First-principles data

Compound  Space group  Case  expt.  Theory  Remark  Result
(110)-oriented tetragonal AuCuHfTi surface  P4mm, tetragonal  thickness t = 6.9 Å  -  HISS  -  work function 4.50 eV
monoclinic Al2Ga5N8Sc  Cm, monoclinic  neutral nitrogen vacancy (V_N) (site 1 of 8), 32-atom supercell  -  DFT (PBEsol)  -  calculated largest eigenvalue gap in the neighborhood of the Fermi level 1.158 eV; calculated electronic gap between occupied and empty levels 0.000 eV
(101)-oriented tetragonal CuGaZr4 surface  P4/mcc, tetragonal  thickness t = 6.1 Å  -  DFT (PBEsol)  -  E_surf 1.84 J/m²
SrZnC2O6  R-3  S substituting for O, 4.17% S  -  hybrid DFT (HSE06)  -  a 4.992 Å; c-axis lattice parameter 17.03 Å; mean dopant–nearest-neighbour distance 1.732 Å; change in average atomic volume 2.901 %
tetragonal Rh3Si  I4/mcm, tetragonal  indium replacing silicon (In_Si), sublattice concentration 1/8  -  MS-B86bl  -  DOS within ~0.4 eV of E_F 0.810 states/eV per atom
CsI2Br  Pnma  (001) surface, 14.5 Å film  -  r²SCAN+SOC  doubtful: it includes the strain energy of another functional's geometry  E_surf 0.11 J/m²
Cu2CdSiS4  Pmn21  As substituting for S (site 1 of 3), 1 in 16  undoped Cu2CdSiS4 (orthorhombic, Pmn21): band gap 2.45 eV  DFT (PBEsol)  doubtful: the moment doesn't fit the electron count, so bands are partly filled on this k-mesh  calculated largest eigenvalue gap in the neighborhood of the Fermi level 0.849 eV; calculated electronic gap between occupied and empty levels 0.000 eV
hexagonal dihafnium sulfide (Hf2S)  P63/mmc, hexagonal  -  -  rev-vdW-DF2  -  DOS within ~0.4 eV of E_F 0.475 states/eV per atom
1T-platinum disulphide  -  -  band gap 0.7 eV (powder, quoted from Hulliger)  hybrid DFT (HSE06)  -  calculated largest eigenvalue gap in the neighborhood of the Fermi level 1.195 eV; calculated electronic gap between occupied and empty levels 1.195 eV
D022 Pd3Ta  I4/mmm, tetragonal  silicon replacing palladium (Si_Pd) (site 1 of 2), sublattice concentration 1/27  -  DFT (r2SCAN)  -  energy of substitution 0.27 eV
(11-20)-oriented trigonal BaP2Pt2Y surface  P-3m1, trigonal  thickness t = 10.3 Å  -  HSE12s  -  DOS within ~0.2 eV of E_F 0.335 states/eV per atom
orthorhombic Cu2Ga3Sc3  Cmcm, orthorhombic  hafnium replacing scandium (Hf_Sc) (next to 4 Cu, 7 Ga and 4 Sc), sublattice concentration 1/18  -  vdW-DF-cx  -  DOS within ~0.4 eV of E_F 0.655 states/eV per atom